Calculated properties

According to r²SCAN+rVV10, Pd₂Ba₃O₄Br₂ (I4/mmm) has a volume of 19.6 Å³ per atom.

According to r2SCAN meta-GGA, CoCaB₂ (Pnma) has a volume of 11.5 Å³ per atom.

According to r²SCAN+D4, HfPo₄Te (Cmcm) has a volume of 36.8 Å³ per atom.

At the OFR2 level, PbTi₂N (P6₃/mmc) shows a volume of 14.9 Å³ per atom.

At the r²SCANh level, Be₈RuGe₇P₁₆ (P4̄) shows a volume of 17.3 Å³ per atom.

At the r2SCAN meta-GGA level, NaCaPt6Ag2B2 (P6/mmm) shows a volume of 16.6 Å³ per atom.

According to r²SCAN+rVV10, LiCuSnTe2 (Pnma) has a volume of 24.7 Å³ per atom.

At the r2SCAN meta-GGA level, La₄O₅Te (I4̄) shows a volume of 20.0 Å³ per atom.

According to r²SCAN+rVV10, CsHf10Te4 (P4/mmm) has a volume of 27.6 Å³ per atom.

At the r2SCAN meta-GGA level, Fe3As (Pm-3n) shows a volume of 12.4 Å³ per atom.

At the r²SCAN+U level, Co₈AgCa₁₁Ge₁₂O₄₈ (C2) shows a volume of 11.7 Å³ per atom.

At the r²SCAN+U level, Mn₁₅O₁₆ (I4₁/amd) shows a volume of 11.1 Å³ per atom.

According to r2SCAN meta-GGA, Be₃Sb₂ (beryllium antimonide) (Ia3̄) (without spin polarization) has a volume of 19.1 Å³ per atom.

According to r²SCAN+rVV10, (NH₄)₂Cd(NH₃)₂(C₂O₄)Cl₂ (P1̄) has a volume of 12.2 Å³ per atom.

According to r2SCAN meta-GGA, Ni₁₆Si₃₁B (I4̄3m) has a volume of 12.8 Å³ per atom.

According to r²SCAN+rVV10, Rb5K2Ag8V5O20 (C2) has a volume of 16.1 Å³ per atom.

At the r²SCAN+rVV10 level, ScS (scandium monosulfide) (P6₃/mmc) shows a volume of 17.9 Å³ per atom. In the lab, ScS (Fm-3m) shows a volume of 17.23 Å³/atom (diffraction).

At the r²SCAN+rVV10 level, Ir₃Os (Pm3̄m) shows a volume of 14.0 Å³ per atom.

According to HSE06+D3, W₄AsN₇₁ (P1) has a volume of 15.2 Å³ per atom.

According to r2SCAN meta-GGA, Ni₅Te₃ (Pmmn) has a volume of 16.3 Å³ per atom.

At the r²SCAN+rVV10 level, Nb₂SnTlS₄ (Pmm2) shows a volume of 21.3 Å³ per atom.

According to r²SCAN+rVV10, Ga₂AsP (Pmc2₁) has a volume of 21.2 Å³ per atom.

According to PBE0, LiSrYMg3N4 (Pc) has a volume of 13.2 Å³ per atom.

At the r²SCAN+rVV10 level, SiB₅CP₅ (P3m1) shows a volume of 11.4 Å³ per atom.